Computed values

- InB3N2As2 (R3m): LDA volume 12.0 Å³ per atom
- CrFe4B2Si (No. 140), at a pressure of 2.5 GPa: MACE-MPA-0 (machine-learned potential) volume 9.5 Å³ per atom
- ZnCd3Se4 (P-43m): Stillinger-Weber (force field) volume 26.4 Å³ per atom
- NaZnAs (P4/nmm), +2.25% biaxial strain in the (001) plane: SevenNet-l3i5 (machine-learned potential) volume 21.4 Å³ per atom
- cubic caesium cadmium chloride (No. 221), +2% biaxial strain parallel to (001): PET-OMAD-S+D3(BJ) (machine-learned potential) volume 28.1 Å³ per atom; vs experiment: unstrained CsCdCl3 (Pm-3m): volume = 28.12 Å³/atom (diffraction)
- wurtzite magnesium telluride (No. 186), at a pressure of 4 GPa: PBE+D3(BJ) volume 30.2 Å³ per atom; vs experiment: MgTe (P63mc) at ambient pressure: volume = 33.00 Å³/atom (diffraction)
- TiMoNb2Co8 (No. 156): PBEsol volume 11.9 Å³ per atom
- C15 ZrMo2, +1.6% biaxial strain parallel to (001): vdW-DF-cx volume 18.1 Å³ per atom; vs experiment: unstrained ZrMo2 (Fd-3m): volume = 17.92 Å³/atom (diffraction)
- In4GaAlN6 (Cm), +2% uniaxial strain along [001]: PBEsol volume 14.0 Å³ per atom
- WMo3S8 (No. 8): PET-OMAD-S+D3(BJ) (machine-learned potential) volume 16.2 Å³ per atom
- ScPb2SbO6 (P4/mmm), -1% uniaxial strain along [110]: MACE-MPA-0 (machine-learned potential) volume 13.8 Å³ per atom
- GeSi2O6 (C2), +2.4% uniaxial strain along [100]: MACE-MPA-0 (machine-learned potential) volume 13.8 Å³ per atom
- rock salt cesium chloride, at a pressure of 4 GPa: PBE+D3(BJ) volume 35.3 Å³ per atom; vs experiment: CsCl (Fm-3m) at ambient pressure: volume = 43.24 Å³/atom (diffraction)
- Ru2PtNi (P4mm), +2.4% biaxial strain in the (001) plane: MACE-MPA-0 (machine-learned potential) volume 14.0 Å³ per atom
- Lu2Pt8GaSb (No. 160), at a pressure of 5 GPa: SevenNet-0 (machine-learned potential) volume 17.9 Å³ per atom
- RhCuAl2 (No. 123): SevenNet-0 (machine-learned potential) (remark: doubtful: it relaxed to a cell whose proportions differ from the given one's by over 8%) volume 13.5 Å³ per atom
- CaGeSn2O6 (P4/mmm): MACE-MPA-0 (machine-learned potential) volume 13.4 Å³ per atom
- Pb6SeS5 (No. 12), -1.5% biaxial strain parallel to (010): LDA volume 24.5 Å³ per atom
- wurtzite boron phosphide: SevenNet-0 (machine-learned potential) volume 11.8 Å³ per atom; vs experiment: BP (F-43m): volume = 11.77 Å³/atom (diffraction)
- KYS2 (No. 166): RPBE volume 27.3 Å³ per atom; vs experiment: volume = 25.54 Å³/atom (293 K, diffraction)
- Sr2NbZrS2O4 (No. 87): MACE-MPA-0 (machine-learned potential) volume 16.9 Å³ per atom
- LaSb5O12 (No. 166), -1.2% biaxial strain parallel to (0001): PBEsol volume 14.0 Å³ per atom; vs experiment: unstrained LaSb5O12 (R-3m): volume = 13.96 Å³/atom (293 K, diffraction)
- YScTa2O8 (No. 3), +1.5% biaxial strain parallel to (001): PBEsol volume 12.3 Å³ per atom
- CuSbS2O8 (No. 6): PBE volume 14.0 Å³ per atom
- Hf2VN3 (No. 164): WC (remark: doubtful) volume 10.5 Å³ per atom
- Mo4SSe7 (No. 6), uniaxial strain ε = -2.4% along [100]: PET-MAD-S 1.6+D3(BJ) (machine-learned potential) volume 20.0 Å³ per atom
- GeC (P63/mmc), at 0.5 GPa: rev-vdW-DF2 volume 15.8 Å³ per atom
- magnesium sulphide (No. 216): PBE+SOC volume 23.6 Å³ per atom; vs experiment: MgS (Fm-3m): volume = 17.61 Å³/atom (diffraction)
- SnGeC14 (P-4m2): PET-OMAD-S (machine-learned potential) volume 7.5 Å³ per atom
- K2Bi2Co2O7 (No. 12): PBE+U volume 19.7 Å³ per atom
- wurtzite SiGe (P63mc): PBEsol volume 21.5 Å³ per atom
- Pb4Bi2PN (Amm2): PET-MAD-S 1.6 (machine-learned potential) volume 27.4 Å³ per atom